Simulation summary

We ran DFT (LDA) on titanium tritelluride in P2_1/m, No. 11 (under an applied pressure of 4 GPa) and found that its DOS within ~0.2 eV of EF is 0.399 states/eV per atom.
When TiAuAl2 in P4/mmm is calculated with hybrid DFT (HSE06), the DOS within ~0.2 eV of EF is 0.358 states/eV per atom, the Fermi-surface average of vF is 6.373 10⁵ m/s, the arithmetic mean of the Voigt and Reuss shear moduli is 73.15 GPa, the Young's modulus (Voigt–Reuss–Hill average) is 186.1 GPa, the elastic tensor component C11 is 226.8 GPa and the elastic tensor component C12 is 102.7 GPa.
We ran rev-vdW-DF2 on ZnCuBa2 in R3m, No. 160 and found that its DOS within ~0.2 eV of EF is 0.852 states/eV per atom and its Fermi-surface average of vF is 3.869 10⁵ m/s.
We ran SOGGA on Zn2ZrCd in P4/mmm, No. 123 (at the lattice parameters of MgZrZn2) and found that its DOS within ~0.2 eV of EF is 0.427 states/eV per atom and its Fermi-surface average of vF is 6.194 10⁵ m/s.
When BiCu3Te4 in C2/m, No. 12 is calculated with DFT (r2SCAN), the DOS within ~0.2 eV of EF is 0.386 states/eV per atom.
When Cu2AuAsTe4 in I-42m, No. 121 is calculated with hybrid DFT (HSE06), the DOS within ~0.2 eV of EF is 0.069 states/eV per atom.
When C54 TiGe2 in Fddd (+1% biaxial strain in the (001) plane) is calculated with hybrid DFT (HSE06), the DOS within ~0.2 eV of EF is 0.268 states/eV per atom, the E_strained − E_unstrained is 1.742 meV per atom and the average in-plane normal stress (+ tensile, − compressive) is 1.955 GPa.
We ran hybrid DFT (HSE06) on CrB-type yttrium monosilicide in Cmcm, No. 63 and found that its DOS within ~0.2 eV of EF is 0.413 states/eV per atom and its Fermi-surface average of vF is 5.699 10⁵ m/s.
When Cu4Zn5 in I4/mmm, No. 139 (under an applied pressure of 8 GPa) is calculated with DFT (PBEsol), the DOS within ~0.2 eV of EF is 0.213 states/eV per atom.
When L12 GaFe3 in Pm-3m, No. 221 (-2% equibiaxial strain in (001)) is calculated with vdW-DF2, the DOS within ~0.2 eV of EF is 0.557 states/eV per atom, the Fermi-surface average of vF is 2.669 10⁵ m/s, the spin polarisation of the electronic states near the Fermi level is -32.92 %, the maximum site-projected spin moment is 2.377 μ_B, the E_strained − E_unstrained is 3.795 meV per atom and the average in-plane normal stress (+ tensile, − compressive) is -2.599 GPa. When unstrained GaFe3 (Fm-3m) is measured, the ordered moment is 2.5 μB (for Fe).
We ran DFT (r2SCAN) on V2NbCN2 in Amm2, No. 38 (at the lattice parameters of NbMo2CN2) and found that its DOS within ~0.2 eV of EF is 0.627 states/eV per atom, its polarization-averaged intraband plasma energy is 3.016 eV and its ρ0λ averaged over transport directions is 13.55 10⁻¹⁶ Ω m².
We ran DFT (r2SCAN) on NbTi3C4 in R-3m, No. 166 and found that its DOS within ~0.2 eV of EF is 0.238 states/eV per atom.
When HfTaMg2 in P4/mmm is calculated with hybrid DFT (HSE06), the DOS within ~0.2 eV of EF is 0.734 states/eV per atom and the Fermi-surface average of vF is 3.914 10⁵ m/s.
When Zr4SnPN2 in P-6m2 is calculated with r2SCAN+SOC, the DOS within ~0.2 eV of EF is 0.322 states/eV per atom.
We ran optB86b-vdW on AgHf in P2_1/m, No. 11 and found that its DOS within ~0.2 eV of EF is 1.106 states/eV per atom and its Fermi-surface average of vF is 2.321 10⁵ m/s.
When BaAs2 in P2_1/m, No. 11 is calculated with DFT (r2SCAN), the DOS within ~0.2 eV of EF is 0.188 states/eV per atom.
When In2Ni6N in Fm-3m, No. 225 is calculated with DFT (r2SCAN), the DOS within ~0.2 eV of EF is 0.586 states/eV per atom, the arithmetic mean of the Voigt and Reuss shear moduli is 56.33 GPa, the Young's modulus (Voigt–Reuss–Hill average) is 152.8 GPa, the elastic tensor component C11 is 223.8 GPa, the elastic tensor component C12 is 153.4 GPa and the elastic tensor component C44 is 77.22 GPa.
We ran DFT (r2SCAN) on Co2NiGa in F-43m and found that its DOS within ~0.2 eV of EF is 1.117 states/eV per atom, its Fermi-surface average of vF is 2.832 10⁵ m/s, its spin polarisation of the electronic states near the Fermi level is -70.69 % and its maximum site-projected spin moment is 2.054 μ_B.
When Ga2Pd2ScBa in P-3m1, No. 164 is calculated with hybrid DFT (HSE06), the DOS within ~0.2 eV of EF is 0.593 states/eV per atom, the arithmetic mean of the Voigt and Reuss shear moduli is 10.52 GPa, the Young's modulus (Voigt–Reuss–Hill average) is 29.91 GPa, the elastic tensor component C11 is 113.2 GPa, the elastic tensor component C12 is 65.23 GPa and the elastic tensor component C13 is 38.17 GPa.
We ran vdW-DF-cx on GaTa2C in R3m, No. 160 and found that its DOS within ~0.2 eV of EF is 0.349 states/eV per atom and its Fermi-surface average of vF is 5.476 10⁵ m/s.
When InZn6Y2 in P-3m1, No. 164 is calculated with BLYP, the DOS within ~0.2 eV of EF is 0.598 states/eV per atom.
We ran rSCAN on Co3GeAl2 in P4/mmm, No. 123 and found that its DOS within ~0.2 eV of EF is 0.343 states/eV per atom, its spin polarisation of the electronic states near the Fermi level is 50.73 % and its maximum site-projected spin moment is 0.717 μ_B.
When Cu4PtNb in F-43m, No. 216 (-0.8% equibiaxial strain in (110)) is calculated with DFT (PBEsol), the DOS within ~0.2 eV of EF is 0.601 states/eV per atom, the E_strained − E_unstrained is 1.845 meV per atom and the average in-plane normal stress (+ tensile, − compressive) is -2.966 GPa.
We ran BLYP on In2Se in R-3m and found that its DOS within ~0.2 eV of EF is 0.065 states/eV per atom.
We ran LAK on Sn2AgAu2 in P3m1, No. 156 (at the lattice parameters of Pd2AgSn2) and found that its DOS within ~0.2 eV of EF is 0.331 states/eV per atom.
When AuPtScMg in F-43m, No. 216 is calculated with DFT (r2SCAN), the DOS within ~0.2 eV of EF is 0.462 states/eV per atom, the Fermi-surface average of vF is 8.430 10⁵ m/s, the arithmetic mean of the Voigt and Reuss shear moduli is 39.46 GPa, the Young's modulus (Voigt–Reuss–Hill average) is 107.0 GPa, the elastic tensor component C11 is 155.2 GPa and the elastic tensor component C12 is 106.8 GPa.
When YTiB4 in Immm is calculated with vdW-DF-cx, the DOS within ~0.2 eV of EF is 0.257 states/eV per atom.
We ran r2SCAN+SOC on Ru5TaSi4 in P4/mmm, No. 123 (+1.5% biaxial strain parallel to (110), zero out-of-plane strain) and found that its DOS within ~0.2 eV of EF is 0.367 states/eV per atom and its average in-plane normal stress (+ tensile, − compressive) is 8.320 GPa.
When TlNaTe2 in P-6m2, No. 187 is calculated with SCAN+rVV10, the DOS within ~0.2 eV of EF is 0.058 states/eV per atom.
We ran BEEF-vdW on ZnCuY2P2O2 in P-4m2, No. 115 (at the lattice parameters of Y2CuZnAs2O2) and found that its DOS within ~0.2 eV of EF is 0.218 states/eV per atom.
We ran MS-B86bl on ZnNi4Zr in F-43m, No. 216 and found that its DOS within ~0.2 eV of EF is 0.627 states/eV per atom.
We ran r2SCAN+SOC on Ti2MoZrSi4 in Pm, No. 6 and found that its DOS within ~0.2 eV of EF is 0.540 states/eV per atom.